Computed values

gupeiite (triiron silicide); rVV10; C$_{33}$: 275 GPa; C$_{44}$: 148 GPa; C$_{66}$: 148 GPa [experiment: C44 = 135 GPa (single crystal, 293 K, ultrasonic)]
h-terbium indate, r²SCAN-relaxed geometry; r2SCAN with independent particles and HSE06's gap, where absorption reaches 1 per μm (remark: by direct transitions alone, 0.31 eV above the indirect gap; 4f levels left out); theoretical optical (excitonic) gap: 3.84 eV
ScPd in Pm-3m; optB88-vdW; heat of formation: -0.95 eV per atom [experiment: formation enthalpy = -179 kJ/mol]
rutile manganese(II) fluoride in P4$_{2}$/mnm, no. 136; PBE+D3 (remark: D3 may have made this false; the highest polar mode's); TO phonon wavenumber at the Brillouin zone centre: 342 cm⁻¹
perovskite rubidium cobalt fluoride; revPBE+D3; theoretical energy gap: 0.85 eV
α-Cr$_{2}$Zr; HSEsol; heat of formation: 0.17 eV per atom
hcp thallium; r²SCAN; E$_{coh}$: 2.08 eV per atom [experiment: cohesive energy = 182.2 kJ/mol (sublimation enthalpy to atoms)]
NaTl-type lithium aluminide; optB86b-vdW; heat of formation: -0.20 eV per atom [experiment: formation enthalpy = -13 kcal/mol, or -0.282 eV/atom (298 K)]
Bi$_{2}$I$_{4}$O$_{13}$ in P2$_{1}$2$_{1}$2$_{1}$, no. 19; r²SCAN; average volume per atom: 15.9 Å3/atom [experiment: volume = 15.62 Å³/atom (163 K, diffraction)]
jeppeite (K2Ti6O13) in C2/m; optB86b-vdW; lattice constant a: 15.592 Å; b-axis lattice constant: 3.797 Å; c: 9.146 Å; unit cell parameter beta: 99.68 deg
Cs2KMnF6 in Fm-3m; r2SCANh; compression modulus: 39 GPa
monoclinic Ni$_{3}$Ta; revPBE+D3; lattice constant a: 4.482 Å; b-axis lattice constant: 5.053 Å; c: 8.524 Å; unit cell parameter beta: 100.86 deg [experiment: a = 4.532, b = 5.125, c = 8.632 Å (quoted cell, on the paper's own axes)]
rocksalt europium sulfide; vdW-DF3-opt2; shear modulus (isotropic average): 42.8 GPa; polycrystalline Young's modulus E: 104 GPa; isotropic Poisson ratio ν: 0.208; C$_{11}$: 159 GPa; C$_{12}$: 8.9 GPa; C$_{13}$: 8.9 GPa [experiment: C11 = 131 GPa (cubic, 77 K), C12 = 11 GPa (ultrasonic velocity)]
perovskite TiYO$_{3}$ in Pnma, no. 62; HSE06+D3; theoretical energy gap: 2.05 eV [experiment: band gap = 0.6 eV (single crystal, 4 K, absorption onset)]
CuBaB$_{2}$O$_{5}$ in C2, no. 5; HSE06+D3; Cu spin moment: 0.75 μ_B
tetragonal dimolybdenum nitride; r2SCAN+rVV10; Mo spin moment: 0.00 μ_B